According to PBEsol, MgMoCu2 (P4/mmm, no. 123) (remark: without LO-TO splitting) has a highest Γ-point phonon frequency of 268 cm^-1. According to PBEsol, MgTlSb (P4/nmm, no. 129) (remark: without LO-TO splitting) has a highest Γ-point phonon frequency of 226 cm^-1. At the r2SCAN+D4 level, α-B (R-3m) (-2.4% biaxial strain in the (0001) plane) (remark: without LO-TO splitting) shows a highest Γ-point phonon frequency of 1233 cm^-1. According to PBEsol, rock-salt indium nitride (Fm-3m, no. 225) (+1.5% uniaxial strain parallel to [110]) (remark: without LO-TO splitting) has a highest Γ-point phonon frequency of 298 cm^-1. Experimentally, InN (F-43m) has a highest zone-centre phonon of 457 cm⁻¹ (film, Raman scattering). According to r2SCAN, CsAuMnTe2 (Cmme) (on the lattice of CsAuHgTe2) (remark: without LO-TO splitting) has a highest Γ-point phonon frequency of 198 cm^-1. At the r2SCAN level, AgCr2BiCl8 (I422) (remark: not the ground state; without LO-TO splitting) shows a highest Γ-point phonon frequency of 305 cm^-1. According to LDA, GeAs2Te4 (R-3m, no. 166) (-3.6% [1-100] uniaxial strain, lateral dimensions fixed) (remark: without LO-TO splitting) has a highest Γ-point phonon frequency of 205 cm^-1. At the MACE-MPA-0 (machine-learned potential) level, Au2GeSb (R3m, no. 160) (remark: without LO-TO splitting) shows a highest Γ-point phonon frequency of 120 cm^-1. At the HISS level, MnCuZn6 (P4/mmm, no. 123) (remark: without LO-TO splitting) shows a highest Γ-point phonon frequency of 212 cm^-1. At the r2SCAN level, SrCaIr4Ge4 (Cmmm, no. 65) (biaxial ε_∥ = +1.5%, (001) plane) (remark: without LO-TO splitting) shows a highest Γ-point phonon frequency of 248 cm^-1. According to r2SCAN+rVV10, galena (PbS) (Fm-3m) (-1.5% uniaxial strain along [110]) (remark: without LO-TO splitting) has a highest Γ-point phonon frequency of 75 cm^-1. Experimentally, unstrained PbS (Fm-3m) has a highest zone-centre phonon of 65 cm⁻¹ (at 300 K). At the PET-OMat-S (machine-learned potential) level, Y2Cu2Te (P-6m2, no. 187) (remark: without LO-TO splitting) shows a highest Γ-point phonon frequency of 226 cm^-1. At the r2SCAN level, KLiSnS2 (C2/m, no. 12) (remark: without LO-TO splitting) shows a highest Γ-point phonon frequency of 456 cm^-1. According to PBEsol, WRuCo2 (P4/mmm) (remark: without LO-TO splitting) has a highest Γ-point phonon frequency of 254 cm^-1. At the PBEsol level, Si3Se4 (Pbam) (remark: doubtful: it relaxed to a cell whose proportions differ from the given one's by over 8%; without LO-TO splitting) shows a highest Γ-point phonon frequency of 382 cm^-1. At the PET-OMat-S (machine-learned potential) level, Cu2SiO4 (I-42d) (remark: without LO-TO splitting) shows a highest Γ-point phonon frequency of 856 cm^-1. According to HSE06, W3Ru (Immm, no. 71) (remark: without LO-TO splitting) has a highest Γ-point phonon frequency of 213 cm^-1. According to PBEsol, gamma-silicon nitride (biaxial ε_∥ = +2%, (111) plane) (remark: without LO-TO splitting) has a highest Γ-point phonon frequency of 911 cm^-1. Measurements on unstrained Si3N4 (beta, P63/m) find a highest zone-centre phonon of 1045 cm⁻¹ (ceramic, 300 K, micro-Raman). According to HSE06, SbNO (Cc, no. 9) (biaxial ε_∥ = +1%, (001) plane) (remark: without LO-TO splitting) has a highest Γ-point phonon frequency of 928 cm^-1. At the HSE06 level, ScIrGa2 (Cmcm, no. 63) (at p = 3 GPa) (remark: without LO-TO splitting) shows a highest Γ-point phonon frequency of 241 cm^-1. According to PBEsol, In7Pb2 (P-31m) (remark: without LO-TO splitting) has a highest Γ-point phonon frequency of 108 cm^-1. At the HSE06 level, KNa2BiBr6 (R3, no. 146) (remark: without LO-TO splitting) shows a highest Γ-point phonon frequency of 163 cm^-1. At the r2SCAN level, FeCoSi2 (P4/mmm, no. 123) (remark: without LO-TO splitting) shows a highest Γ-point phonon frequency of 384 cm^-1. At the PBEsol level, Y2AgCu3 (P4mm) (remark: without LO-TO splitting) shows a highest Γ-point phonon frequency of 202 cm^-1. According to r2SCAN, Hf6Al3CN2 (C2/m, no. 12) (remark: without LO-TO splitting) has a highest Γ-point phonon frequency of 637 cm^-1. At the PET-OMat-S (machine-learned potential) level, ZrPt6Si4 (P-6m2, no. 187) (remark: without LO-TO splitting) shows a highest Γ-point phonon frequency of 431 cm^-1. According to PBEsol, YGe3 (Cmcm, no. 63) (biaxial ε_∥ = +1.6%, (010) plane) (remark: without LO-TO splitting) has a highest Γ-point phonon frequency of 252 cm^-1. At the MACE-MPA-0 (machine-learned potential) level, Pt3Cu (I4/mmm) (on the lattice of Co3Cu) (remark: without LO-TO splitting) shows a highest Γ-point phonon frequency of 350 cm^-1. According to LC-ωPBE, Sr2ScBiO6 (R-3, no. 148) (remark: without LO-TO splitting) has a highest Γ-point phonon frequency of 782 cm^-1. At the PET-MAD-S 1.6 (machine-learned potential) level, Cd3Hg2S4Te (Imm2, no. 44) (biaxial ε_∥ = +3%, (100) plane) (remark: without LO-TO splitting) shows a highest Γ-point phonon frequency of 258 cm^-1. According to HSE06, Pb2Sn2Se2TeS (Cm, no. 8) (remark: without LO-TO splitting) has a highest Γ-point phonon frequency of 180 cm^-1. According to r2SCAN, Au3BiSe4 (C2/m, no. 12) (constrained to the Ag3BiSe4 lattice) (remark: without LO-TO splitting) has a highest Γ-point phonon frequency of 210 cm^-1.